DFT results

RbCdYBr3Cl3 (space group P1) by PBEsol -> formation energy -1.79 eV/atom
Pb2CdSSe2 (space group Imm2) by mBEEF -> formation energy -0.51 eV/atom
tantalum trialuminide (space group Pm-3m, #221) by vdW-DF3-opt2 (remark: without LO-TO splitting) -> highest zone-center phonon frequency 331 cm-1
MgTiIrGa (space group F-43m, #216) by B3LYP -> calculated band gap 1.98 eV
NbVN2 (space group Imm2), +2.4% uniaxial strain along [001], other dimensions held by PBEsol -> calculated band gap 0.00 eV
Hf2NbCN2 (space group I4mm) by WC -> density of states within about 0.2 eV of the Fermi level 0.299 states/eV per atom
InGa2P3 (space group Cmc21, #36), +2.4% biaxial strain in the (100) plane by r²SCAN -> lattice constant a 3.890 Å, lattice constant b 21.06 Å, lattice constant c 6.664 Å, density 4.224 g/cm³, mean distance to the nearest neighbour 2.419 Å, shortest distance from P to its first shell of neighbours 2.391 Å
CaTl2I4 (space group C2/m, #12), at 1 GPa by r²SCAN -> lowest optical phonon at the zone centre (negative if imaginary) 22.10 cm⁻¹, mean electronic relative permittivity 4.769, long-wavelength refractive index (mean over directions) 2.184
MgNiPdAl (space group I4/mmm, #139) by PBEsol -> formation energy -0.61 eV/atom
yellow mercury(II) iodide (space group Cmc21, #36), at 2 GPa by PBEsol+D3(BJ) (remark: doubtful) -> volume 30.9 Å³/atom; vs observed: HgI2 (Cmc21) at ambient pressure: volume = 40.75 Å³/atom (diffraction)
Ca5B3O9F (space group Cm, #8), -0.75% uniaxial strain along [010] by r²SCAN -> lattice constant a 8.141 Å, lattice constant b 15.92 Å, lattice constant c 3.540 Å, density 2.917 g/cm³, mean distance to the nearest neighbour 1.687 Å, shortest distance from F to its first shell of neighbours 2.357 Å; vs observed: Ca5B3O9F (Cm): a = 8.129, b = 16.051, c = 3.539 Å (diffraction structure determination, on the paper's own axes)
ordered WSi1.75Ge0.25 (space group Imm2, #44) by BLYP -> density of states within about 0.4 eV of the Fermi level 0.144 states/eV per atom
Ca3Ti2O7 (space group I4/mmm, #139) by PBEsol (remark: without LO-TO splitting) -> highest zone-center phonon frequency 746 cm-1
MgHg2BeTe4 (space group P-4m2) by PET-OMat-S (machine-learned potential) -> lowest optical phonon at the zone centre (negative if imaginary) 26.79 cm⁻¹
Ag2CuAsS4 (space group I-4, #82) by HSE06 -> calculated smallest direct gap 1.375 eV
CoNiCuAl3 (space group P3m1) by WC -> calculated band gap 0.00 eV
LaHgSi (space group P63/mmc, #194) by PBEsol -> formation energy -0.61 eV/atom
magnesium boron nitride (space group P4/mmm, #123) by HSE06 -> calculated band gap 1.25 eV
L12 ZrPt3, -1.5% biaxial strain in the (001) plane by PBEsol -> lowest optical phonon at the zone centre (negative if imaginary) 112.3 cm⁻¹
InGaAl2N4 (space group R3m, #160), -1.2% biaxial strain in the (0001) plane by LDA -> volume 11.4 Å³/atom
anatase titania by evGW0@r2SCAN -> calculated band gap 3.95 eV; vs observed: band gap = 3.2 eV (anatase, bulk)
Co3Zn (space group P-6m2, #187) by r²SCAN -> density of states within about 0.2 eV of the Fermi level 0.820 states/eV per atom, mean Fermi velocity 2.845 10⁵ m/s, spin polarisation near the Fermi level -65.10 %, largest spin moment on one atom 1.906 μB
Ti5Pd (space group Cmmm) by r²SCAN -> density of states within about 0.2 eV of the Fermi level 1.236 states/eV per atom
TiSTe (space group P-3m1), -4.5% biaxial strain in the (0001) plane by HSEsol -> density of states within about 0.2 eV of the Fermi level 0.374 states/eV per atom
TlGaSSe (space group C2/m, #12) by r²SCAN -> hole mass (harmonic mean over directions) 0.341 m_e
Tl3VSe4 (space group I-43m, #217) by PBEsol -> mean electronic relative permittivity 10.08, long-wavelength refractive index (mean over directions) 3.175, birefringence (extraordinary less ordinary index) 0.000
CaCoS2O8 (space group C2/m, #12) by PBEsol+SOC -> largest spin moment on one atom 2.623 μB, largest orbital moment on one atom, in size 0.133 μB
Sr2NiP (space group Amm2, #38), on the lattice of Ca2NiP by r²SCAN -> electron-phonon coupling constant λ 0.394, electrons' mean free path at 300 K 3.790 nm
Ag4SiGeTe6 (space group Cm, #8) by BLYP (remark: doubtful: it includes the strain energy of another functional's geometry) -> formation energy -0.10 eV/atom
germanium antimonide (space group Fm-3m, #225) by LAK (remark: doubtful) -> mean Fermi velocity 14.43 10⁵ m/s
SrLaNS (space group R3m, #160), on the lattice of CaLaNS by PBEsol -> calculated smallest direct gap 1.310 eV
zinc blende magnesium selenide by PET-OMAD-S (machine-learned potential) (remark: without LO-TO splitting) -> highest zone-center phonon frequency 265 cm-1